Computed values

IrAl3 in P63/mmc / linear response in r2SCAN / r2SCAN electron-phonon coupling strength 0.59
Mo₂O₃ in #12 / r²SCAN / volume 10.9 Å³ per atom
γ-Y₂Si₂O₇ in #14 / r²SCAN / electronic contribution to the dielectric constant 3.09 / lowest zone-center optical phonon frequency 68 1/cm / highest zone-centre vibrational frequency including the LO shift 1151 1/cm
Y₂O₄ in #12 / r2SCANh (remark: without LO-TO splitting) / highest phonon wavenumber at q = 0 (without LO–TO splitting) 946 1/cm
Ga2GeSe in I-42d / r2SCAN+rVV10 / aa component of the lattice thermal conductivity tensor at 300 K (BTE with r2SCAN force constants) 10.82 W/m-K / b-axis κl at T = 300 K obtained by solving the BTE with the r²SCAN functional 10.82 W/m-K / r2SCAN BTE lattice thermal conductivity along c at 300 K 10.25 W/m-K / cutoff MFP giving half of the total lattice thermal conductivity at 300 K by the BTE with the r2SCAN meta-GGA 92.8 nm / lattice contribution to the thermal conductivity at 300 K (directional average, single isotope per element, r2SCAN + BTE) 10.91 W/m-K / r2SCAN BTE 4ph share of heat-carrying phonon scattering at T = 300 K 10.0 %
Al₂Co₃B₂ in #10, (101) slab / r²SCAN / specific surface energy 2.08 J/m²
Sc₂AsSe in #74, spin-orbit: if heavy / isotropic Eliashberg theory in r2SCAN / superconducting critical temperature Tc (isotropic Migdal–Eliashberg, r2SCAN, with any spin–orbit coupling correction) 0.0 K
monoclinic GaTe / DD-RSH-CAM with spin-orbit coupling / theoretical difference between the lowest direct and fundamental band gaps (E_dir − Eg) in DD-RSH-CAM 0.03 eV
Nb₂Sr₃O₇ in #139 / r²SCAN / enthalpy of formation -3.07 eV/atom
NH₄Cu₄P₄O₁₂F₄Cl in #129 / r2SCAN+U+rVV10 / volume 11.8 Å³ per atom; vs observed: volume 11.93 Å³/atom (120 K, diffraction)
hexagonal InFeO₃ / r²SCAN (remark: without scattering by spins) / aa component of the lattice thermal conductivity tensor at 300 K (BTE with r2SCAN force constants) 20.19 W/m-K / b-axis κl at T = 300 K obtained by solving the BTE with the r²SCAN functional 20.19 W/m-K / r2SCAN BTE lattice thermal conductivity along c at 300 K 17.59 W/m-K / lattice contribution to the thermal conductivity at 300 K (directional average, single isotope per element, r2SCAN + BTE) 19.37 W/m-K / max. principal κL (300 K, BTE, r2SCAN) 20.19 W/m-K
Ga₂Zn₁₅Y₂ in #166, (101̄1) slab / r²SCAN / specific surface energy 1.15 J/m²
Fe₉Lu₂Tm in #166, (112̄6) slab / r²SCAN / vacuum work function 3.71 eV
wurtzite-derived WZn₃N₄, (230) slab / r2SCAN+rVV10 / specific surface energy 1.30 J/m²
CuHg2BS4 in I-4 / TASK / theoretical smallest vertical gap minus fundamental gap at the TASK level 0.00 eV
TiNb2C3 in P-3m1, spin-orbit: if heavy / r²SCAN / r2SCAN electron-phonon resistivity at 300 K in the lowest-resistivity direction, including any SOC correction 21.16 μΩ cm / r2SCAN electrical resistivity anisotropy ratio (max/min, including any SOC correction) 1.07 / phonon-limited resistivity at 77 K from the Ziman formula (r2SCAN, including any spin-orbit correction) 2.06 μΩ cm / temperature coefficient of the phonon-limited resistivity at 300 K (r2SCAN, with any spin-orbit correction) 0.437 % per K / τ_Drude (300 K, r2SCAN, SOC-corrected where applicable) 5.8 fs / r2SCAN plasma energy including any spin-orbit correction 6.20 eV
CuMnO2 in C2/m / r2SCAN+U / MFP above which phonons contribute half of κL at 300 K from the Boltzmann transport equation with r²SCAN+U 70.4 nm / r2SCAN+U BTE 4ph share of heat-carrying phonon scattering at T = 300 K 14.4 %
CdI2-type GeS₂ / r2SCAN+rVV10 / shear modulus μ 28 GPa / elastic modulus (E) 68 GPa; vs observed: GeS2 (amorphous): shear modulus 8.9 GPa, Young's modulus 20 GPa
BaAgScTe3 in Cmcm / HSE / theoretical Eg 1.09 eV
Zr2N2Se in P63/mmc / r²SCAN / theoretical Eg 0.66 eV
V2F7 in Pbcn / r²SCAN / calculated density 3.43 g/cm^3 / E_compound − E_competing phases 9 meV per atom / energy of cohesion 4.90 eV/atom
CdHg₂Se₃ in #9 / r2SCAN+rVV10 / bulk modulus K 53 GPa
orthorhombic InLaO₃ / r²SCAN / bulk modulus K 159 GPa
Sn₄In₄Ni in #65 / Meep, on r2SCAN+rVV10 / wire-grid polarizer extinction ratio at 365 nm 28.7 dB / WGP transmission T (λ = 365 nm) 79 %
LiAuBi in F-43m / Ziman's formula (on r2SCAN's electron-phonon coupling, with PBEsol's spin-orbit correction) / temperature coefficient of the phonon-limited resistivity at 300 K (r2SCAN, with any spin-orbit correction) 0.348 % per K
Mn2InCr3Se8 in R-3m, (0001) surface / r²SCAN / specific surface energy 0.51 J/m²
AgTaO3 in Pm-3m / r²SCAN / volume 12.4 Å³ per atom; vs observed: AgTaO3 (R3c): volume 12.10 Å³/atom (diffraction)
Ir₃Fe₅ in #65 / Meep, on r2SCAN / dense-line contrast of the mask 93.6 % / mask-induced best-focus difference between two pitches 11.5 nm
alpha-Ta2C in P-3m1, (01-11) surface / r²SCAN / specific surface energy 2.68 J/m²
Zr₃Sc₅N₈ in #166 / r2SCAN with the coupling to phonons / γ (r2SCAN, with SOC correction if any) 10.08 mJ/(mol K²)
2H-MoTe2 in P63/mmc / HSE / theoretical direct band gap 1.43 eV / theoretical band gap including spin-orbit coupling 1.06 eV; vs observed: smallest direct gap 1.06 eV (roughly, as the A exciton's energy, at an unstated temperature, by spectroscopic ellipsometry, on exfoliated multilayer flakes), band gap 1.0 eV (2H, indirect, bulk)
alpha-EuB₂O₄ / HSE (remark: without scattering by spins) / a-axis lattice thermal conductivity at 300 K (BTE, HSE06) 1.99 W/m-K / κph,b (300 K, HSE06 BTE) 9.13 W/m-K / component of the lattice thermal conductivity tensor along c at 300 K (DFT-HSE06, BTE) 2.00 W/m-K / directionally averaged lattice thermal conductivity κL of the isotopically pure crystal at 300 K from the HSE06 phonon BTE 4.55 W/m-K / lattice contribution to the thermal conductivity at 300 K, maximum over all directions (Boltzmann transport, HSE06) 9.13 W/m-K